With DFT-r2SCAN, we obtain for InBSb2 (P-4m2) an enthalpy of formation of 0.3 eV per atom.
With DFT (LDA), we obtain for Rb2LiIrI4Br2 (C2/m) (remark: doubtful: it includes the strain energy of another functional's geometry) an enthalpy of formation of -1.3 eV per atom.
Calculations on YAuO2 (R-3m) with DFT-PBEsol yield an enthalpy of formation of -2.3 eV per atom.
Calculations on TaIrCoAl (R3m) with DFT (LDA) (remark: doubtful: it includes the strain energy of another functional's geometry) yield an enthalpy of formation of -0.6 eV per atom.
Calculations on MgHg3Te4 (R3m) with DFT-HSE06 (remark: doubtful: it includes the strain energy of another functional's geometry) yield an enthalpy of formation of -0.5 eV per atom.
Calculations on ScIn2Al (I-4m2) with DFT (LDA) yield an enthalpy of formation of -0.3 eV per atom.
With rev-vdW-DF2, we obtain for HfSn3Zr4N2 (Fmmm) (remark: doubtful: it includes the strain energy of another functional's geometry) an enthalpy of formation of -0.5 eV per atom.
With r²SCAN+SOC, we obtain for LiCuHgPbTe4 (I-4) an enthalpy of formation of -0.3 eV per atom.
With DFT-r2SCAN, we obtain for Sr2CdTeO6 (Fm-3m) an enthalpy of formation of -2.2 eV per atom.
Calculations on Cu2GeSe3 (Cmc21) with DFT (LDA) (remark: doubtful: it includes the strain energy of another functional's geometry) yield an enthalpy of formation of -0.2 eV per atom. Experiment gives Cu2GeSe3 (Cc) a formation enthalpy of -173.9 kJ/mol (powder, 298 K, EMF with a solid Cu+ electrolyte).
Calculations on CdIn2GeSb3As (Cm) with DFT-HSE06 yield an enthalpy of formation of -0.1 eV per atom.
With DFT (LDA), we obtain for Mn5Os (Cmmm) (remark: doubtful: it includes the strain energy of another functional's geometry) an enthalpy of formation of 0.0 eV per atom.
With vdW-DF-C09, we obtain for In4NAs3 (Cm) an enthalpy of formation of -0.1 eV per atom.
With SevenNet-0 (machine-learned potential), we obtain for Sc3Ni6Zn2In (Immm) an enthalpy of formation of -0.5 eV per atom.
Calculations on AlLaPtAu (R3m) with DFT-r2SCAN yield an enthalpy of formation of -1.0 eV per atom.
Calculations on Ba2Sr2Ca4Si3Ge (I4mm) with PET-OMAD-S (machine-learned potential) yield an enthalpy of formation of -0.5 eV per atom.
With DFT-HSE06, we obtain for Cd2Zn2SSe3 (Amm2) an enthalpy of formation of -0.8 eV per atom.
With DFT-PBEsol, we obtain for RhPtAs (F-43m) an enthalpy of formation of -0.3 eV per atom.
Calculations on ScGaN2 (Cm) with DFT (LDA) (remark: doubtful: it includes the strain energy of another functional's geometry) yield an enthalpy of formation of -1.4 eV per atom.
With DFT-r2SCAN, we obtain for Rh2AgGe (P4/mmm) an enthalpy of formation of -0.1 eV per atom.
With MACE-MPA-0 (machine-learned potential), we obtain for MgPt6Ga (P4/mmm) an enthalpy of formation of -0.5 eV per atom.
With TM, we obtain for TlCuSe (P4/nmm) (remark: doubtful: it includes the strain energy of another functional's geometry) an enthalpy of formation of -0.2 eV per atom. In the lab, TlCuSe (P4/nmm) shows a formation enthalpy of -80.5 kJ/mol (298 K, EMF).
Calculations on BaIrGa2 (R-3m) with DFT-HSE06 (remark: doubtful: it includes the strain energy of another functional's geometry) yield an enthalpy of formation of -0.6 eV per atom.
Calculations on Ag2Br3Cl (Pm) with r²SCAN+D3(BJ) yield an enthalpy of formation of -0.5 eV per atom.